First-principles data

With r2SCAN+rVV10, we obtain for Be5Sb2Br4 in P31m a Fröhlich coupling α of the electrons of 0.83, a binding of the electrons' large polaron of 38.3 meV, a mean energy of the longitudinal polar phonons of 45 meV and a static permittivity behind the polarons of 7.9. With r2SCAN+rVV10, we obtain for ZnSiN2 in I-42d a magnetic moment of 0.00 μB per atom. Calculations on La3AsO4(AsO4)(N3) in P1 with r2SCAN yield an electronic permittivity of 3.84. Calculations on ordered Ba0.5Sr0.5BeSi in P-3m1 with r2SCAN yield a magnetic moment of 0.00 μB per atom. Calculations on vanadium tungsten ruthenium silicide (V2WRu2Si) in P-3m1 with r2SCAN yield a formation energy of -0.47 eV per atom. With r2SCAN, we obtain for the Rb-In compound RbIn4 in I4/mmm a volume of 31.0 Å³ per atom. With HSE06, we obtain for stannite Cu2CdSiTe4 in I-42m a theoretical least direct gap of 1.32 eV. With r2SCAN, we obtain for LiHo2In in Fm-3m a volume of 25.3 Å³ per atom. Calculations on lithium iron rhodium phosphide (LiFe2Rh2P12) in C2/m with r2SCAN yield a density of 4.72 g/cm³, an energy above competing phases of 12 meV/atom, a cohesive energy of 4.21 eV/atom and a states at Fermi level of 0.20 per eV per atom. Calculations on HgSi2O4 in Imma with PBE yield a magnetic moment of 0.00 μB per atom. With r2SCAN, we obtain for Nb2V3Ga in Amm2 a density of 7.43 g/cm³, a cohesive energy of 5.14 eV/atom and a states at Fermi level of 0.623 per eV per atom. Calculations on magnesium copper arsenide (MgCuAs) in P6_3mc with r2SCAN yield a volume of 16.4 Å³ per atom. Experiment gives MgCuAs (P4/nmm) a volume of 16.31 Å³/atom (diffraction).